{"compound": "C15 LaNi2", "space_group": "Fd-3m", "system": "+1.5% biaxial strain in the (111) plane", "method": "PBEsol", "volume [Å³ per atom]": 16.0, "experiment": "unstrained LaNi2 (Fd-3m): volume 15.86 Å³/atom (diffraction)"}
{"compound": "ordered In0.75Ga0.25Se0.75S0.25", "space_group": "P3m1", "method": "LDA", "theoretical smallest direct gap [eV]": 0.409}
{"compound": "cubic GaP", "system": "+1.2% biaxial strain in the (001) plane", "method": "PBE", "mean electronic relative permittivity": 10.80, "long-wavelength refractive index (mean over directions)": 3.287, "experiment": "unstrained GaP (F-43m): refractive index 3.31 (typical value); unstrained GaP (cubic, F-43m): electronic permittivity 9.1"}
{"compound": "MoPtSi", "space_group": "P-62m", "system": "at 3 GPa", "method": "PBEsol", "lattice constant a [Å]": 6.729, "lattice constant c [Å]": 3.288, "density [g/cm³]": 12.33, "mean distance to the nearest neighbour [Å]": 2.517, "mean distance from the Pt site to its 13 nearest neighbours [Å]": 2.836}
{"compound": "AlBa2O6Sb", "space_group": "P4/mmm", "method": "PBE", "density [g/cm³]": 6.455, "mean distance to the nearest neighbour [Å]": 2.157, "lattice constant a [Å]": 4.039, "lattice constant c [Å]": 8.192, "mean distance from the Sb site to its 6 nearest neighbours [Å]": 2.010}
{"compound": "Cu2O", "space_group": "Pn-3m", "method": "optB88-vdW", "volume [Å³ per atom]": 13.3, "experiment": "volume 12.96 Å³/atom (diffraction)"}
{"compound": "zinc-blende FeN", "space_group": "F-43m", "system": "at 3 GPa", "method": "PBEsol", "remark": "doubtful", "density of states within about 0.2 eV of the Fermi level [states/eV per atom]": 0.675, "mean Fermi velocity [10⁵ m/s]": 3.578}
{"compound": "ordered Al0.75In0.25As", "space_group": "P-43m", "system": "on the lattice of InGa3As4", "method": "PBE+D3", "remark": "without LO-TO splitting", "highest zone-center phonon [cm⁻¹]": 355}
{"compound": "HfO6PbSrTi", "space_group": "Pmmm", "method": "PBEsol", "electron effective mass [electron masses]": 0.70}
{"compound": "alpha-cristobalite SiO2", "space_group": "P41212", "method": "PBE0@PBE", "theoretical smallest direct gap [eV]": 8.098, "experiment": "SiO2 (P42/mnm): optical gap 8.75 eV (single crystal, 290 K, optical absorption threshold)"}
{"compound": "B3N2P", "space_group": "Imm2", "method": "mBJ", "theoretical band gap [eV]": 1.63}
{"compound": "ordered Sn0.5Ge0.5S", "space_group": "Cm", "system": "+1.5% biaxial strain in the (001) plane", "method": "LDA", "remark": "doubtful", "shortest distance from S to its first shell of neighbours [Å]": 2.536}
{"compound": "SnGeSiN4", "space_group": "Pm", "system": "+2% biaxial strain in the (001) plane", "method": "PBE", "volume [Å³ per atom]": 13.6}
{"compound": "ordered Sn0.25Ge0.75Te", "space_group": "C2/m", "system": "-3.6% uniaxial strain along [100]", "method": "r2SCAN", "volume [Å³ per atom]": 27.6}
{"compound": "Mg4ReN4", "space_group": "P-43m", "method": "LAK", "magnetic moment [μB per atom]": 0.00}
{"compound": "CuGd2O4", "space_group": "I4/mmm", "system": "+3% biaxial strain in the (001) plane", "method": "MACE-MPA-0 (machine-learned potential)", "energy relative to the unstrained cell [meV/atom]": 25.72, "mean in-plane stress, positive in tension [GPa]": 10.14}
{"compound": "O6PbSrTi2", "space_group": "Fm-3m", "method": "LDA", "remark": "without LO-TO splitting", "highest zone-center phonon [cm⁻¹]": 839}
{"compound": "CHfSeZr", "space_group": "R3m", "system": "-1.2% biaxial strain in the (0001) plane", "method": "PBEsol", "remark": "doubtful: the smearing may have much effect on the result", "density of states at the Fermi level [states/eV per atom]": 0.299}
{"compound": "Ge2SiC", "space_group": "Pmm2", "system": "at 12 GPa", "method": "GFN1-xTB (tight binding)", "density of states within about 0.2 eV of the Fermi level [states/eV per atom]": 0.281}
{"compound": "ordered Ge0.5Si0.5O2", "space_group": "Cmmm", "system": "at 3 GPa", "method": "rigid-ion Morse (force field)", "volume [Å³ per atom]": 8.8}
{"compound": "ordered Hg0.5Cd0.5S0.5Te0.5", "space_group": "P-4m2", "method": "MACE-MPA-0 (machine-learned potential)", "volume [Å³ per atom]": 31.6}
{"compound": "O6Pb2TiV", "space_group": "P4/mmm", "method": "LDA", "density of states within about 0.2 eV of the Fermi level [states/eV per atom]": 0.286}
{"compound": "O3Sc2", "space_group": "R-3c", "method": "HSE03", "theoretical smallest direct gap [eV]": 5.935, "experiment": "O3Sc2 (Ia-3): band gap 6.0 eV (approximate)"}
{"compound": "Al2CoCu", "space_group": "Pmc21", "method": "PET-OMat-S (machine-learned potential)", "lowest optical phonon at the zone centre (negative if imaginary) [cm⁻¹]": 82.82}